{"formula": "Cu3SeF8", "sg": "C222, no. 21", "xc": "r2SCAN meta-GGA", "volume per atom [Å^3/atom]": 14.1}
{"formula": "zirconium molybdate", "sg": "C2/m, no. 12", "case": "+0.8% uniaxial strain along [001]", "xc": "rev-vdW-DF2", "volume per atom [Å^3/atom]": 15.2, "lab value": "unstrained ZrMo2O8 (C2/c): volume 13.00 Å³/atom (diffraction)"}
{"formula": "Ti2Zn3Al3", "sg": "Pmmm, no. 47", "xc": "DFT (PBEsol)", "volume per atom [Å^3/atom]": 14.7}
{"formula": "Ni7Ge", "sg": "P-6m2", "case": "+1.2% biaxial strain in the (0001) plane", "xc": "HISS", "remark": "doubtful: the cell isn't fully relaxed", "volume per atom [Å^3/atom]": 12.3}
{"formula": "TaHf6", "sg": "I4/mmm, no. 139", "xc": "r2SCAN meta-GGA", "volume per atom [Å^3/atom]": 21.8}
{"formula": "TaV2Rh3Ni6", "sg": "C2/m, no. 12", "case": "+1.5% biaxial strain in the (100) plane", "xc": "MACE-MPA-0 (machine-learned potential)", "volume per atom [Å^3/atom]": 12.9}
{"formula": "ordered Ge1.5Si1.5N4", "sg": "R3, no. 146", "case": "-1.5% biaxial strain in the (0001) plane", "xc": "DFT (PBEsol)", "volume per atom [Å^3/atom]": 10.2}
{"formula": "H4Pb2CuO4Br2", "sg": "P4mm, no. 99", "xc": "r2SCAN meta-GGA", "volume per atom [Å^3/atom]": 15.8}
{"formula": "FrKNaSb", "sg": "P-3m1, no. 164", "xc": "HSE06 hybrid DFT", "volume per atom [Å^3/atom]": 44.3}
{"formula": "AgTlS2", "sg": "R-3m, no. 166", "xc": "DFT (PBEsol)", "volume per atom [Å^3/atom]": 19.9}
{"formula": "Na2TlBr3", "sg": "Immm, no. 71", "xc": "PET-OMat-S (machine-learned potential)", "volume per atom [Å^3/atom]": 31.7}
{"formula": "zinc germanium phosphide", "sg": "Fdd2, no. 43", "xc": "SevenNet-l3i5 (machine-learned potential)", "volume per atom [Å^3/atom]": 20.5, "lab value": "ZnGeP2 (I-42d): volume 20.05 Å³/atom (diffraction)"}
{"formula": "YSc2ZnN", "sg": "P4/mmm, no. 123", "xc": "DFT (PBEsol)", "volume per atom [Å^3/atom]": 18.0}
{"formula": "K2PdSe2", "sg": "Cmc21", "xc": "DFT (PBEsol)", "volume per atom [Å^3/atom]": 27.3}
{"formula": "TiVMoGa4", "sg": "I-4m2, no. 119", "xc": "HSE06 hybrid DFT", "volume per atom [Å^3/atom]": 15.1}
{"formula": "C12H4I4Se2S4", "sg": "P-1, no. 2", "case": "at 4 GPa", "xc": "r2SCAN+rVV10", "volume per atom [Å^3/atom]": 15.1}
{"formula": "MnCu4ZnInGa", "sg": "P4/mmm, no. 123", "xc": "DFT (PBEsol)", "volume per atom [Å^3/atom]": 13.4}
{"formula": "Pb3Sn2Se2Te3", "sg": "C2/m", "xc": "PET-OMat-S (machine-learned potential)", "volume per atom [Å^3/atom]": 32.2}
{"formula": "Al4CN2O", "sg": "I-42m, no. 121", "xc": "DFT (PBEsol)", "volume per atom [Å^3/atom]": 10.9}
{"formula": "YGe3", "sg": "Cmcm", "xc": "SevenNet-l3i5 (machine-learned potential)", "volume per atom [Å^3/atom]": 21.0}
{"formula": "C2Cl16Si6", "sg": "P-1, no. 2", "case": "at 3 GPa", "xc": "HSE06+D3", "volume per atom [Å^3/atom]": 21.5}
{"formula": "PtZn7Ag", "sg": "Fmm2, no. 42", "xc": "HSEsol", "volume per atom [Å^3/atom]": 14.3}
{"formula": "Ag5NO4Se", "sg": "P4/nmm", "xc": "r2SCAN meta-GGA", "volume per atom [Å^3/atom]": 14.7}
{"formula": "Fe3CoPt2", "sg": "P2/m, no. 10", "case": "-3.6% biaxial strain in the (010) plane", "xc": "EAM (force field)", "volume per atom [Å^3/atom]": 11.9}
{"formula": "Ta3MoN2", "sg": "P3m1, no. 156", "xc": "DFT (PBEsol)", "volume per atom [Å^3/atom]": 12.9}
{"formula": "MgCdZnSe3", "sg": "P63mc, no. 186", "case": "at 6 GPa", "xc": "HSE06 hybrid DFT", "volume per atom [Å^3/atom]": 23.8}
{"formula": "PuRu", "sg": "Pm-3m, no. 221", "case": "+0.8% uniaxial strain along [110]", "xc": "PET-OMat-S (machine-learned potential)", "volume per atom [Å^3/atom]": 19.3, "lab value": "unstrained PuRu (Pm-3m): volume 19.03 Å³/atom (diffraction)"}
{"formula": "VTi2Si2C5", "sg": "P3m1, no. 156", "xc": "r2SCAN meta-GGA", "volume per atom [Å^3/atom]": 11.7}
{"formula": "Ba2MgMoO6", "sg": "Fm-3m, no. 225", "xc": "DFT (PBEsol)", "volume per atom [Å^3/atom]": 13.1}
{"formula": "Au3Cu4Si", "sg": "P4/mmm, no. 123", "case": "at 9 GPa", "xc": "DFT (PBEsol)", "volume per atom [Å^3/atom]": 13.1}
{"formula": "cubic antiperovskite Ca3GeO", "case": "at 3 GPa", "xc": "DFT (PBEsol)", "volume per atom [Å^3/atom]": 19.6, "lab value": "Ca3GeO (Pm-3m) at ambient pressure: volume 21.14 Å³/atom (diffraction)"}
{"formula": "Ti2MoCN2", "sg": "I4mm", "case": "at 8 GPa", "xc": "r2SCAN meta-GGA", "volume per atom [Å^3/atom]": 9.6}